Calculated properties

Na2KAs (space group R3m) / PBEsol / D(E) averaged from about 0.2 eV below to about 0.2 eV above EF: 0.170 states/eV per atom / mean carrier speed at the Fermi energy: 1.403 10⁵ m/s / Voigt–Reuss–Hill shear modulus: 8.87 GPa / Young's modulus (Voigt–Reuss–Hill average): 22.00 GPa / C11: 42.25 GPa / C12: 14.46 GPa
NiLiTe2 (space group R-3m) / r²SCAN+rVV10 / calculated VBM–CBM gap: 0.00 eV
RbCsSe (space group F-43m) / MS1 / conduction-band effective mass: 0.36 mₑ
ordered Mg0.5Zn0.5Al2O4 (space group R3m) / SCAN+rVV10 / calculated VBM–CBM gap: 4.62 eV
MgRbN3O6 (space group R3) / r²SCAN / volume: 12.6 Å³/atom
ordered CaHf0.5Zr0.5Sb0.5P1.5 (space group Pm), (001) plane strained biaxially by -1% / r²SCAN (remark: without LO-TO splitting) / highest phonon wavenumber at q = 0 (without LO–TO splitting): 320 cm-1
Ga2InBAs4 (space group Cm) / PET-OMat-S (machine-learned potential) / bulk elastic modulus: 64 GPa
La2NbAsO8 (space group I-4m2) / evGW@r²SCAN / calculated VBM–CBM gap: 7.74 eV
In3TlH4Te4 (space group P1) / r²SCAN+D3(BJ) / directionally averaged hole effective mass (harmonic mean): 2.918 mₑ
ordered Sc0.5Ga0.25Al0.25N (space group I-4) / r²SCAN / conduction-band effective mass: 1.78 mₑ
ZnSc2Ta3 (space group P4/mmm) / r²SCAN (remark: without LO-TO splitting) / highest phonon wavenumber at q = 0 (without LO–TO splitting): 211 cm-1
MnZr3O (space group Pm-3m) / PBEsol+U (remark: doubtful) / volume: 17.4 Å³/atom
alpha-quartz silica / PET-OMat-S (machine-learned potential) / volume: 13.3 Å³/atom [experimental value: volume = 12.58 Å³/atom (diffraction)]
Sn2Ge3 (space group R-3m) / PBEsol / D(E) averaged from about 0.2 eV below to about 0.2 eV above EF: 0.098 states/eV per atom
MoSeTe (space group P6_3mc) / LDA / volume: 21.7 Å³/atom
AlB2P3 (space group P3m1), at a pressure of 12 GPa / SOGGA / volume: 12.8 Å³/atom